Within HSE06, Be substituting for Si in zinc-blende SiGe [F-43m] (1 in 16) is found to have a calculated largest gap near EF of 0.880 eV and a calculated ε(lowest unoccupied) − ε(highest occupied) of 0.000 eV. As measured, Si0.5Ge0.5 (alloy, amorphous) has an optical gap of 1.45 eV (film, hydrogenated a-Si,Ge:H, about 50 at.% Ge, glow discharge, Tauc plot).
Within PBE0, 2H-CuO₂Sc is found to have a calculated largest gap near EF of 4.457 eV and a calculated ε(lowest unoccupied) − ε(highest occupied) of 4.457 eV. Measurements on CuO2Sc (phase not stated) find an optical gap of 3.3 eV.
Within PBEsol, the point defect In_Zn in rhombohedral La₂O₆VZn [R3̄] (1 in 4) is found to have a calculated largest gap near EF of 1.851 eV and a calculated ε(lowest unoccupied) − ε(highest occupied) of 0.000 eV.
Within HSE06, Ru substituting for Si in stannite Cu2HgSiTe4 [I-42m] (1 in 5) is found to have a calculated largest gap near EF of 1.001 eV and a calculated ε(lowest unoccupied) − ε(highest occupied) of 1.001 eV.
The point defect Bi_Se (site 1 of 2) in orthorhombic Ga₂SSe [Pmn2₁] (1 in 8) was studied in HSE06+D3(BJ), where its calculated largest gap near EF equals 1.101 eV and its calculated ε(lowest unoccupied) − ε(highest occupied) equals 0.000 eV.
The point defect Al_B⁰ in orthorhombic AlBGaN₃ [Cmc2₁] (24-atom cell) was studied in HISS, where its calculated largest gap near EF equals 5.952 eV and its calculated ε(lowest unoccupied) − ε(highest occupied) equals 5.952 eV.
Within HSE06, the point defect Se_As (site 1 of 2) in monoclinic Al₈As₂P₃Sb₃ [Cm] (1 in 4) is found to have a calculated largest gap near EF of 0.810 eV and a calculated ε(lowest unoccupied) − ε(highest occupied) of 0.000 eV.
β-BeO was studied in MGGAC, where its calculated largest gap near EF equals 8.575 eV and its calculated ε(lowest unoccupied) − ε(highest occupied) equals 8.575 eV. Experiment gives BeO (wurtzite, P63mc) a band gap of 10.6 eV.
M-type O₄TaY was studied in DD-PBE0, where its calculated largest gap near EF equals 6.343 eV and its calculated ε(lowest unoccupied) − ε(highest occupied) equals 6.343 eV. Experiment gives O4TaY (C2/c) a band gap of 5.0 eV (transmittance).
tetragonal Cd₂SSe [P4̄m2] was studied in HSEsol, where its calculated largest gap near EF equals 1.561 eV and its calculated ε(lowest unoccupied) − ε(highest occupied) equals 1.561 eV.
monoclinic BiF₅Ni [C2/c] was studied in HSE06 (remark: not the ground state), where its calculated largest gap near EF equals 5.096 eV, its calculated ε(lowest unoccupied) − ε(highest occupied) equals 5.096 eV and its maximum spin magnetic moment on a single atom equals 1.800 μ_B.
Within HSE06, the point defect B_Ga (site 4 of 5) in rhombohedral Al₃Ga₅N₈ [R3m] (5% B) is found to have a calculated largest gap near EF of 3.475 eV and a calculated ε(lowest unoccupied) − ε(highest occupied) of 3.475 eV.
Within HSE06, the point defect Va_K⁰ in rhombohedral IrKS₂ [R3̄m] (28-atom cell) is found to have a calculated largest gap near EF of 2.279 eV.
Within BLYP, the point defect Y_Ag⁰ in monoclinic AgSnTe₃Y [P2₁/m] (24-atom cell) is found to have a calculated largest gap near EF of 0.492 eV and a calculated ε(lowest unoccupied) − ε(highest occupied) of 0.000 eV.
Within r2SCANh, the point defect Va_Te⁰ (site 1 of 4) in monoclinic Ge₆Se₃SnTe₄ [Cm] (42-atom cell) is found to have a calculated largest gap near EF of 0.359 eV and a calculated ε(lowest unoccupied) − ε(highest occupied) of 0.359 eV.
Within DD-r2SCANH, monoclinic Ga₂In₃N₈Sc₃ [C2/m] is found to have a calculated largest gap near EF of 2.587 eV and a calculated ε(lowest unoccupied) − ε(highest occupied) of 2.587 eV.
monoclinic Al₂B₃N₆Sc [Cm] was studied in HSE06, where its calculated largest gap near EF equals 4.257 eV and its calculated ε(lowest unoccupied) − ε(highest occupied) equals 4.257 eV.
Within HSE06, rhombohedral CdO₄Zn₃ [R3̄m] is found to have a calculated largest gap near EF of 1.980 eV and a calculated ε(lowest unoccupied) − ε(highest occupied) of 1.980 eV. Measurements on CdO4Zn3 (alloy, P63mc) find a band gap of 2.46 eV (film, near-band-edge luminescence).
hexagonal In₂SeTe [P6̄m2] was studied in r2SCAN+D3(BJ), where its calculated largest gap near EF equals 0.405 eV and its calculated ε(lowest unoccupied) − ε(highest occupied) equals 0.405 eV.
Within HSE06, tetragonal Bi₂O₂Te [I4/mmm] is found to have a calculated largest gap near EF of 0.289 eV and a calculated ε(lowest unoccupied) − ε(highest occupied) of 0.289 eV.
Within PBEsol, the point defect N_O (2-fold site) in hexagonal KLiO₄S (1 in 24) is found to have a calculated largest gap near EF of 4.394 eV and a calculated ε(lowest unoccupied) − ε(highest occupied) of 0.000 eV.
CdAl4Sb4S [R3m] was studied in HSE06, where its calculated largest gap near EF equals 1.334 eV and its calculated ε(lowest unoccupied) − ε(highest occupied) equals 1.334 eV.
S substituting for O (site 3 of 3) in Hf3VO8 [C2/m] (1 in 32) was studied in HSE06, where its calculated largest gap near EF equals 2.765 eV, its calculated ε(lowest unoccupied) − ε(highest occupied) equals 2.765 eV, its total spin magnetic moment of the cell equals 4 μ_B and its maximum spin magnetic moment on a single atom equals 0.872 μ_B.
Within HSE06, the point defect Sr_Ba in orthorhombic BaMgO₇Te₂ [Ama2] (1 in 4) is found to have a calculated largest gap near EF of 3.844 eV and a calculated ε(lowest unoccupied) − ε(highest occupied) of 3.844 eV.
The point defect As_N (site 4 of 4) in orthorhombic Al₂Ga₅N₇ [Imm2] (2.86% As) was studied in HISS, where its calculated largest gap near EF equals 3.707 eV and its calculated ε(lowest unoccupied) − ε(highest occupied) equals 3.707 eV.
Within HSE06+D3(BJ), the point defect Va_S⁰ in orthorhombic MoSSe [Pmma] (24-atom cell) is found to have a calculated largest gap near EF of 0.610 eV and a calculated ε(lowest unoccupied) − ε(highest occupied) of 0.610 eV. When MoSSe (P3m1) is measured, the optical gap is 1.68 eV (film, 1 layer, photoluminescence).
The point defect Auᵢ⁰ in monoclinic AuMnO₃ [P2₁/m] (30-atom cell) was studied in HSEsol (remark: not the ground state), where its calculated largest gap near EF equals 1.312 eV, its calculated ε(lowest unoccupied) − ε(highest occupied) equals 1.312 eV, its total spin magnetic moment of the cell equals 25 μ_B and its maximum spin magnetic moment on a single atom equals 4.140 μ_B.
ScInAl2N4 [Pmm2] was studied in PBE0-1/3, where its calculated largest gap near EF equals 4.278 eV and its calculated ε(lowest unoccupied) − ε(highest occupied) equals 4.278 eV.
Within optB86b-vdW, rhombohedral Bi₂Ge₂Te₅ [R3m] is found to have a calculated largest gap near EF of 0.231 eV and a calculated ε(lowest unoccupied) − ε(highest occupied) of 0.231 eV.
Within HSE06, O substituting for F in rutile MgF2 [P42/mnm] (6.25% O) is found to have a calculated largest gap near EF of 4.389 eV, a calculated ε(lowest unoccupied) − ε(highest occupied) of 4.389 eV, a total spin magnetic moment of the cell of 1 μ_B and a maximum spin magnetic moment on a single atom of 0.810 μ_B. In the lab, undoped MgF2 (P42/mnm) shows an optical gap of 11.8 eV (single crystal, approximate one-photon absorption edge).
Within HSE06, the point defect Va_Se⁰ (site 1 of 3) in a sheet of Se₃V₂ (30-atom cell) is found to have a calculated largest gap near EF of 0.278 eV and a calculated ε(lowest unoccupied) − ε(highest occupied) of 0.278 eV.
Within DD-r2SCANH, orthorhombic CdCsKPb [Ama2] is found to have a calculated largest gap near EF of 0.706 eV and a calculated ε(lowest unoccupied) − ε(highest occupied) of 0.706 eV.